Within r²SCAN, Al4Ga3MgSr2 (space group P-4m2, tetragonal) is found to have an interband part of Im ε(ω) at a photon energy of 0.5 eV of 38, an interband part of Im ε(ω) at a photon energy of 0.75 eV of 33, an interband part of Im ε(ω) at a photon energy of 1 eV of 24, an interband part of Im ε(ω) at a photon energy of 1.25 eV of 25, an interband part of Im ε(ω) at a photon energy of 1.5 eV of 23 and an interband part of Im ε(ω) at a photon energy of 2 eV of 32.
MoRh5V6 (space group P2/m, monoclinic) was studied in r²SCAN, where its Drude plasma frequency equals 2.06 eV, its root mean square (RMS) electron velocity on the Fermi surface equals 1.78 ×10⁵ m/s, its ρλ equals 23.6 ×10⁻¹⁶ Ω m², its lowest plasma frequency ω_p equals 1.74 eV, its largest principal plasma frequency equals 2.28 eV and its figure of merit ρλ along the optimal transport axis equals 19.7 ×10⁻¹⁶ Ω m².
Hf3Sn (space group I4/mmm, tetragonal) was studied in r²SCAN, where its CIE L* equals 75, its CIE 1976 a* coordinate equals 1, its b* (CIELAB color) equals -3 and its chroma in the CIE L*a*b* colour space equals 3.
Within r²SCAN, B2F3Gd3O6 (space group C2/c, monoclinic) is found to have an average volume per atom of 12 Å³/atom.
MnO2 (space group Fd-3m, cubic) was studied in r2SCAN+U, where its theoretical minimum direct band gap equals 2.38 eV. When MnO2 (P42/mnm) is measured, the band gap is 0.26 eV (powder).
Within r²SCAN, AgBa2In3Pd4 (space group P-4m2, tetragonal) is found to have an occupation n_5s per In atom of 1.4, a centroid of the occupied In 5s PDOS (E_F = 0) of -5.57 eV, an occupation n_5p per In atom of 2.2 and a centroid of the occupied In 5p PDOS (E_F = 0) of -2.37 eV.
Within r²SCAN, Ca3Ni4As4 (space group Pmmm) is found to have a (ρλ)_max (worst transport axis) of 44.0 ×10⁻¹⁶ Ω m².
Within r²SCAN, Al6AuSr (space group P4/mmm, tetragonal) is found to have a N(E_F) including spin-orbit coupling of 0.20 per eV per atom.
Within r²SCAN, Ca2O8Te3 (space group P-1, triclinic) is found to have an average volume of calcium atoms by Bader partitioning of 11.9 Å3, an average volume of tellurium atoms by Bader partitioning of 20.0 Å3 and an average volume of oxygen atoms by Bader partitioning of 15.8 Å3.
Within HSE06, C8H6N2O4 (space group C222_1, orthorhombic) is found to have a theoretical electronic band gap of 3.4 eV.
Sc6As3P2Se (space group C2/m) was studied in r²SCAN, where its occupation n_3d per Sc atom equals 1.8, its centroid of the occupied Sc 3d PDOS (E_F = 0) equals -3.06 eV, its occupation n_4s per As atom equals 1.6, its centroid of the occupied As 4s PDOS (E_F = 0) equals -11.16 eV, its occupation n_4p per As atom equals 4.1 and its centroid of the occupied As 4p PDOS (E_F = 0) equals -3.02 eV.
Within r2SCAN+rVV10, BrLiO2Te (space group P2_1/m, monoclinic) is found to have an electron band mass of 1.10 m_0.